lithium tantalate (space group R3c), LiNbO3-type structure, in hydrostatic tension by r2SCAN (remark: on a k-mesh that may miss the band edges) => calculated band gap (at 5.4% mean linear strain) 4.05 eV, calculated band gap (at 6% mean linear strain) 4.02 eV, calculated band gap (at 8% mean linear strain) 3.70 eV
Si (space group Fd-3m), ordered alloy with C on 1 of 32 Si sites, neutral Si31C cell of symmetry I-43m, in shear on (111) along [11-2], other stresses relaxed by r2SCAN (remark: on a k-mesh that may miss the band edges) => calculated band gap (from the highest filled to the lowest empty level, so zero if the guest adds carriers, at 17.5% shear strain) 0.00 eV, calculated band gap (from the highest filled to the lowest empty level, so zero if the guest adds carriers, at 21% shear strain) 0.00 eV, calculated band gap (from the highest filled to the lowest empty level, so zero if the guest adds carriers, at 24.5% shear strain) 0.00 eV, calculated band gap (from the highest filled to the lowest empty level, so zero if the guest adds carriers, at 28% shear strain) 0.00 eV, calculated band gap (from the highest filled to the lowest empty level, so zero if the guest adds carriers, at 31.5% shear strain) 0.00 eV, calculated band gap (from the highest filled to the lowest empty level, so zero if the guest adds carriers, at 35% shear strain) 0.00 eV
molybdenum (space group Im-3m), freestanding 0.18 nm (111) film, thickness of 2 atomic planes by RPBE on rescaled r2SCAN geometries => calculated band gap 1.04 eV; vs experimental value: undoped Mo (Im-3m): band gap = 0 eV (a metal, no gap)
carbon (space group Fd-3m), [210] tensile deformation with full transverse and shear relaxation by HSE06 on r2SCAN geometries (remark: past the first instability in r2SCAN; on a coarse k-mesh that may miss the band edges) => band gap (at r2SCAN's highest stress) 0.32 eV
lithium niobate (space group R3c), LiNbO$_{3}$-type phase, compressed in the [10-10] direction under uniaxial stress conditions by HSE06 on r2SCAN geometries (remark: past the first instability in r2SCAN; on a coarse k-mesh that may miss the band edges) => band gap (at r2SCAN's highest stress) 3.48 eV
gallium arsenide (space group F-43m), ordered C-for-Ga substitution (1 per 8 Ga sites), F-43m Ga$_{7}$CAs$_{8}$ cell, zero net charge, (111)[11-2] shear deformation with all other strains free to relax by r2SCAN (remark: on a k-mesh that may miss the band edges) => calculated band gap (from the highest filled to the lowest empty level, so zero if the guest adds carriers, at 0% shear strain) 0.00 eV, calculated band gap (from the highest filled to the lowest empty level, so zero if the guest adds carriers, at 1.4% shear strain) 0.00 eV, calculated band gap (from the highest filled to the lowest empty level, so zero if the guest adds carriers, at 3.5% shear strain) 0.00 eV, calculated band gap (from the highest filled to the lowest empty level, so zero if the guest adds carriers, at 7% shear strain) 0.00 eV, calculated band gap (from the highest filled to the lowest empty level, so zero if the guest adds carriers, at 10.5% shear strain) 0.00 eV, calculated band gap (from the highest filled to the lowest empty level, so zero if the guest adds carriers, at 14% shear strain) 0.00 eV
asymmetric Σ3 [1-10] tilt boundary in NaCl-type MgO with (771) of one grain facing (113) of the other by HSE06 (remark: from thin grains and few k-points, so it can be tenths of an eV off; the two grains' band edges are offset, which narrows the gap) => calculated band gap 4.31 eV, highest occupied level relative to the bulk valence band maximum 0.64 eV, lowest empty level relative to the bulk conduction band minimum -1.27 eV
germanium (space group Fd-3m), constant hydrostatic P = 4 GPa, tension ∥ [111], other σ$_{ij}$ relaxed, σ and ε referenced to the state under P alone by r2SCAN (remark: on a k-mesh that may miss the band edges) => calculated band gap (at 0% tensile strain) 0.59 eV, calculated band gap (at 1% tensile strain) 0.48 eV, calculated band gap (at 2.5% tensile strain) 0.32 eV, calculated band gap (at 5% tensile strain) 0.06 eV, calculated band gap (at 7.5% tensile strain) 0.00 eV, calculated band gap (at 10% tensile strain) 0.00 eV